First-principles data

SrMgS2O8 [P-3m1] by r2SCAN → ΔHf -2.32 eV atom⁻¹
MgOSc₃ [#221] by r2SCAN → bulk resistivity at room temperature 28.0 μΩ cm
tetragonal OSZr [#129] by SOGGA11-X → calculated minimum direct energy gap 3.413 eV
As₃BiGaIn₃ [#160] by PET-OMat-S (machine-learned potential) → polycrystalline shear modulus in the Voigt-Reuss-Hill approximation 23.66 GPa, VRH Young's modulus 60.22 GPa, elastic tensor component C11 81.58 GPa, elastic tensor component C12 29.80 GPa, elastic tensor component C13 22.19 GPa, elastic tensor component C33 86.29 GPa
Na3InI2Cl4 [P-1], +1% biaxial strain in the (001) plane by r2SCAN → lowest optical-branch frequency at the BZ center (negative for an imaginary mode) 36.28 cm^-1
Cu₂NbRu₄Ta [#139] by SevenNet-0 (machine-learned potential) → polycrystalline shear modulus in the Voigt-Reuss-Hill approximation 25.35 GPa, VRH Young's modulus 73.41 GPa, elastic tensor component C11 303.4 GPa, elastic tensor component C12 178.3 GPa, elastic tensor component C13 225.4 GPa, elastic tensor component C33 244.4 GPa
AgBiLiLuTe₄ [#10] by AM05 → mean atomic volume 27.9 Å^3/atom
moganite (O₂Si) by r2SCAN (remark: without LO-TO splitting) → highest Γ-point phonon frequency 1200 cm^-1; vs expt.: O2Si (P42/mnm): highest zone-centre phonon 966.2 cm⁻¹ (Raman)
GaCl3 [P-1], at 1.5 GPa by rVV10 → mean atomic volume 24.3 Å^3/atom; vs expt.: GaCl3 (C2/m) at ambient pressure: volume 29.31 Å³/atom (diffraction)
tetragonal scheelite BiO₄V [#88], ε_[001] = -1%, uniaxial by r2SCAN+D3(BJ) → lowest optical-branch frequency at the BZ center (negative for an imaginary mode) 66.67 cm^-1, average high-frequency dielectric constant 6.542, long-wavelength index of refraction (isotropic average) 2.558, refractive index difference ne − no -0.200; vs expt.: unstrained BiO4V (phase not stated): refractive index 2.45 (at 670 nm, mean index)
AlCu₂S₃SeTl [#1] by PET-MAD-S 1.6 (machine-learned potential) → lowest optical-branch frequency at the BZ center (negative for an imaginary mode) 63.29 cm^-1
AuZr [#123], lattice parameters set to TiAu values by HSE06 → calculated electronic band gap 0.00 eV
CuRbTe [#194] by r2SCAN → orientationally averaged effective hole mass (harmonic average) 0.221 mₑ
H₆IrK₂Na [#225] by r2SCAN → lowest optical-branch frequency at the BZ center (negative for an imaginary mode) 128.3 cm^-1, average high-frequency dielectric constant 3.220, long-wavelength index of refraction (isotropic average) 1.794, refractive index difference ne − no 0.000
TeZn [#156] by DD-RSH-CAM → calculated minimum direct energy gap 2.567 eV; vs expt.: TeZn (zincblende, F-43m): band gap 2.28 eV (300 K)
CrPt₂ [#71] by SG4 (remark: not the ground state; doubtful; without LO-TO splitting) → highest Γ-point phonon frequency 212 cm^-1
In₃LaPt [#107], ε_biax = +1% in the (001) plane by r2SCAN → perpendicular strain ε⊥ along the (001) normal -1.154 %
Co₃TaTi₄ [#123], ε_[110] = +1.6%, uniaxial by EAM (force field) (remark: doubtful) → mean atomic volume 15.2 Å^3/atom
Mo₂Te₈TiW [#25], under 1 GPa pressure by LAK → calculated electronic band gap 0.00 eV
K₄O₆SSe [#156], ε_biax = -1% in the (0001) plane by r2SCAN → static relative permittivity 7.7
CuAu-ordered GaAlN2 [P-4m2] by r2SCAN → a 3.140 Å, lattice parameter c 4.425 Å, mass per unit volume 4.745 g/cm^3, average nearest-neighbour interatomic distance 1.906 Å, min. Al–1NN distance 1.891 Å, maximum distance from Al to its first-shell neighbors 1.891 Å
SrCaPt2Ga2 [P-3m1] by MACE-MPA-0 (machine-learned potential) → ΔHf -0.86 eV atom⁻¹
CsI₆In₂Rb [#8], lattice parameters set to CsRbIn₂Br₆ values by TASK → calculated electronic band gap 2.73 eV
BeCd₂S₄Zn [#160], ε_[11-20] = +1.2%, uniaxial by PBEsol → lowest optical-branch frequency at the BZ center (negative for an imaginary mode) 33.54 cm^-1, average high-frequency dielectric constant 6.085, long-wavelength index of refraction (isotropic average) 2.467